Simulation summary

zirconium tin sulfide ZrSnS4, two-dimensional crystal | DFT-LDA | electron affinity χ: 6.58 eV
aluminum antimonide AlSb (space group #216), (110) facet, 17.6 Å film | DFT-LDA | electron affinity χ: 4.34 eV [experimental value: electron affinity = 3.6 eV ((110) face, photoelectric threshold minus the band gap)]
Mg4CdO5 (space group Immm), (010) surface, 6.6 Å film | DFT (PBE) | electron affinity χ: 2.87 eV
barium tin oxide Ba2SnO4 (space group #139), (001) facet, 20.2 Å film | DFT (PBEsol) | electron affinity χ: 1.45 eV
wurtzite MgTe, (10-10) facet, 4.0 Å film | HSE06@PBE | electron affinity χ: 2.65 eV
α-PtO2 (space group P-3m1), sheet, 5 layers | HSE06@PBE | electron affinity χ: 5.23 eV
diamond cubic Si (space group #227), (110) facet, 11.5 Å film, hydrogen-capped | revTPSS | electron affinity χ: 3.82 eV
zinc-blende GaSb (space group #216), (110) facet, 8.6 Å film | DFT (PBEsol) | electron affinity χ: 4.04 eV [experimental value: electron affinity = 4.06 eV (single crystal, (110) face, photoelectric threshold minus gap)]
tantalum oxide Ta2O5 (space group #65), (110) facet, 7.3 Å film | PBE0@PBE | electron affinity χ: 2.91 eV [experimental value: Ta2O5 (phase not stated): electron affinity = 3.3 eV]
zirconium titanium oxide ZrTiO4 (space group #12), (100) facet, 15.4 Å film | DFT (PBE) | electron affinity χ: 4.06 eV
MgSnSTe (space group R3m), (11-20) surface, 10.1 Å film | DFT-LDA | electron affinity χ: 4.14 eV
tetradymite-type Bi2SeTe2 (space group R-3m), sheet, 3 layers | r2SCAN+D3(BJ) | electron affinity χ: 4.57 eV
Ge-IV, (110) facet, 4.9 Å film, hydrogen-capped | DFT (r2SCAN) | electron affinity χ: 3.30 eV
GeSSe (space group #156), two-dimensional crystal, 2 layers | r2SCAN+D3(BJ) (remark: doubtful) | electron affinity χ: 6.09 eV
Mg6SiGe2 (space group #71), (001) facet, 20.2 Å film | DFT (PBE) | electron affinity χ: 3.27 eV
hafnium selenide HfSe2 (space group #14), (001) facet, 6.6 Å film | DFT (r2SCAN) | electron affinity χ: 4.72 eV
gallium aluminum phosphide GaAlP2 (space group #156), (11-20) facet, 5.8 Å film | HSE06@PBE | electron affinity χ: 4.32 eV
zinc-blende SnC, (110) facet, 3.6 Å film, hydrogen-capped | HSE06@PBE | electron affinity χ: 1.76 eV
tungsten molybdenum oxide WMoO6 (space group #6), two-dimensional crystal, 1 layer | DFT-LDA (remark: doubtful) | electron affinity χ: 7.34 eV
antifluorite Na2Te, (311) facet, 8.7 Å film | DFT (PBE) | electron affinity χ: 2.53 eV
chalcopyrite CuInSe2 (space group I-42d), (110) surface, 6.1 Å film | PBE+D3 | electron affinity χ: 4.39 eV [experimental value: CuInSe2 (I-42d): electron affinity = 4.58 eV]
ZrSSe (space group P3m1), sheet, 2 layers | PBE+D3(BJ) (remark: doubtful) | electron affinity χ: 5.26 eV
cadmium tin antimonide CdSnSb2 (space group #160), (11-20) facet, 9.4 Å film | DFT (PBE) | electron affinity χ: 4.43 eV
indium gallium selenide InGaSe2 (space group #156), two-dimensional crystal, 1 layer | HSE06@PBE (remark: doubtful) | electron affinity χ: 3.96 eV